Bi2Ba4O (P2_1/m) by PBEsol0 => calculated widest gap near the Fermi level 1.618 eV, calculated gap between filled and empty levels 1.618 eV
NaCl-type BaO by mBJ => calculated widest gap near the Fermi level 3.431 eV, calculated gap between filled and empty levels 3.431 eV; vs experiment: band gap 4.2 eV (single crystal)
Cd2Zn3STe4 (Cm) by HSE => calculated widest gap near the Fermi level 1.055 eV, calculated gap between filled and empty levels 1.055 eV
FeLa2LiO6 (R-3), Cr at the Fe position, 1/4 substitution by AM05 (remark: not the ground state; doubtful: the moment doesn't fit the electron count, so bands are partly filled on this k-mesh) => calculated widest gap near the Fermi level 0.754 eV, calculated gap between filled and empty levels 0.000 eV
Bi2SO6 (C2/c), H substituting for O (site 1 of 3), 8.33% H by HSE => calculated widest gap near the Fermi level 3.184 eV, calculated gap between filled and empty levels 0.000 eV
Cu2MgSiSe4 (Pmn2_1), Au at the Si position, 1/4 substitution by HSE => calculated widest gap near the Fermi level 1.577 eV, calculated gap between filled and empty levels 0.000 eV
Ag3PdSc3O8 (C2/m) by DFT-LDA => calculated widest gap near the Fermi level 0.924 eV, calculated gap between filled and empty levels 0.924 eV
ZnSe (Cm) by GLLB-SC => calculated widest gap near the Fermi level 2.305 eV, calculated gap between filled and empty levels 2.305 eV; vs experiment: ZnSe (phase not stated): band gap 2.7 eV (300 K, direct; zincblende and wurtzite not distinguished)
SnCdNa2S4 (I-4) by HSE => calculated widest gap near the Fermi level 3.067 eV, calculated gap between filled and empty levels 3.067 eV
cubic Y2O3 (Ia-3), Au at the Y position (site 1 of 2), 1/16 substitution by optPBE-vdW => calculated widest gap near the Fermi level 2.041 eV, calculated gap between filled and empty levels 0.646 eV; vs experiment: undoped Y2O3 (Ia-3): optical gap 5.61 eV (polycrystal, Tauc analysis of the UV absorption edge)
Pb4MgS2Se3 (Cm), Sb at the Pb position (site 4 of 4), 1/12 substitution by HSE => calculated widest gap near the Fermi level 0.383 eV, calculated gap between filled and empty levels 0.000 eV
BiBaO3 (R3) by TPSSh => calculated widest gap near the Fermi level 2.693 eV, calculated gap between filled and empty levels 2.693 eV
SrLaPSe (R3m), neutral Sr interstitial, 28-atom cell by vdW-DF-cx => calculated widest gap near the Fermi level 0.889 eV, calculated gap between filled and empty levels 0.000 eV
BaGe7P12 (R-3) by HSE => calculated widest gap near the Fermi level 1.616 eV, calculated gap between filled and empty levels 1.616 eV; vs experiment: band gap 1.6 eV (powder, diffuse reflectance)
BaLiP (P6_3/mmc) by DD-RSH-CAM => calculated widest gap near the Fermi level 1.693 eV, calculated gap between filled and empty levels 1.693 eV
tetragonal SiS2, W at the Si position, 1/8 substitution by OFR2 => calculated widest gap near the Fermi level 1.692 eV, calculated gap between filled and empty levels 0.319 eV